Computed values

Task: estimate the HISS result for Nb4NiInC2 (space group P-6m2, #187).
Answer: calculated band gap 0.00 eV

Task: estimate the PBEsol result for the (001) surface plane of MnGeO3 (manganese metagermanate) (space group C2/c, #15) (10.3 Å thick film) (remark: not the ground state).
Answer: calculated band gap 0.00 eV

Q: What does PBEsol give for the (001) surface plane of K2IrBr6 (potassium hexabromoiridate(IV)) (space group C2/m, #12) (11.9 Å thick film)?
A: The calculated band gap is 0.00 eV.

Q: What does PBEsol give for the (001) surface plane of W3GaAl3Ge2 (space group C2, #5) (20.0 Å thick film)?
A: The calculated band gap is 0.00 eV.

Task: estimate the HSE12s result for the (10-10) surface of La3Pd2NiSn3 (space group P-62m) (19.7 Å film).
Answer: calculated band gap 0.00 eV

Q: What does HSE06 give for the (100) surface plane of Ir2CoZn (space group I-4m2, #119) (9.2 Å thick film)?
A: The calculated band gap is 0.00 eV.

When MoTe2 (phase not stated) is measured, the optical gap is 1.1 eV (monolayer, direct gap).
Q: What does PBEsol+DMFT give for a sheet of MoTe2 (space group P-6m2) (2 layers)?
A: The calculated band gap is 0.95 eV.

Task: estimate the HSE06+D3 result for CuF3 (copper(III) fluoride) (space group C2/m, #12).
Answer: calculated band gap 3.40 eV

Q: What does PBEsol give for the (010) surface of Cd2HgSeTe2 (space group Cmc21) (3.9 Å film)?
A: The calculated band gap is 1.47 eV.

In experiments on bulk CuGaTe2 (chalcopyrite, I-42d), the band gap is 1.24 eV.
Task: estimate the HSE06 result for the (110) surface plane of chalcopyrite copper gallium telluride (6.4 Å thick film).
Answer: calculated band gap 0.89 eV

As measured, EuPtGe (P213) has a band gap of 0 eV (metallic, no gap).
Task: estimate the HSE06 result for EuPtGe (space group P2_13, #198).
Answer: calculated band gap 0.00 eV

Task: estimate the HSE12 result for the (100) surface plane of Hf2NiZnN (space group P4/nmm, #129) (10.2 Å thick film).
Answer: calculated band gap 0.00 eV

Task: estimate the r²SCAN+rVV10+SOC result for the (11-20) surface plane of Hf2PbC (hafnium lead carbide) (space group P6_3/mmc, #194) (8.3 Å thick film).
Answer: calculated band gap 0.00 eV

Q: What does HSE06 give for the (110) surface plane of Y5PdCu4 (space group P4/mmm, #123) (9.7 Å thick film)?
A: The calculated band gap is 0.00 eV.

Q: What does PBEsol+SOC give for Y2Co2In (space group P4/mbm, #127)?
A: The calculated band gap is 0.00 eV.

Task: estimate the r²SCAN+SOC result for the (001) surface plane of TiBi4 (space group C2/c, #15) (6.8 Å thick film).
Answer: calculated band gap 0.00 eV

Task: estimate the r2SCAN result for Ta2Ru5As (space group Pbam).
Answer: calculated band gap 0.00 eV

Q: What does HSE06+D3 give for a sheet of Re2SeTe3 (space group P-1) (2 layers)?
A: The calculated band gap is 1.31 eV.

Task: estimate the HSE06 result for SnPtTeS3 (space group P1, #1).
Answer: calculated band gap 0.93 eV

Q: What does PBEsol give for the (001) surface plane of HfFeGe (space group P4/nmm, #129) (18.7 Å thick film)?
A: The calculated band gap is 0.00 eV.

Task: estimate the LDA result for the (11-20) surface of Co4ZnGa3 (space group R-3m) (10.0 Å film).
Answer: calculated band gap 0.00 eV

Q: What does HSE06 give for the (100) surface plane of BaSn2Ge2 (space group I4/mmm, #139) (4.9 Å thick film)?
A: The calculated band gap is 0.00 eV.

Task: estimate the HSE06+D3 result for TaO2I (space group Cmcm, #63).
Answer: calculated band gap 1.55 eV

Q: What does r²SCANh give for SrLaAgTe3 (space group P2_1/m, #11)?
A: The calculated band gap is 1.64 eV.

Task: estimate the PBEsol result for the (10-10) surface of ZrRhGa (space group P-62m) (18.7 Å film).
Answer: calculated band gap 0.00 eV

Task: estimate the HSE06+D3(BJ) result for the (11-20) surface of GaAlNP (space group P3m1) (3.5 Å film).
Answer: calculated band gap 3.55 eV

Task: estimate the revM06 result for Ba2NiPtO6 (space group P3m1, #156).
Answer: calculated band gap 4.46 eV

Measurements on bulk Sr2Cu2ZnO2S2 (I4/mmm) find a band gap of 2.5 eV.
Q: What does LDA give for the (100) surface plane of Sr2Cu2ZnO2S2 (space group I4/mmm, #139) (4.0 Å thick film) (remark: doubtful: the gap is so narrow that the bands may be crossed or inverted)?
A: The calculated band gap is 0.13 eV.

Task: estimate the HSE06 result for the (001) surface plane of BaAg2HfSe4 (space group I222, #23) (8.5 Å thick film).
Answer: calculated band gap 2.50 eV

Q: What does GW (G0W0 from PBE) give for Ru2SbAsS2 (space group P2_1, #4)?
A: The calculated band gap is 1.42 eV.

Q: What does WC give for the (001) surface of VMo4 (space group C2/m) (10.7 Å film)?
A: The calculated band gap is 0.00 eV.

Q: What does HSE06 give for a nanosheet of TlCdFBr2 (space group P2_1/m, #11) (2L)?
A: The calculated band gap is 4.26 eV.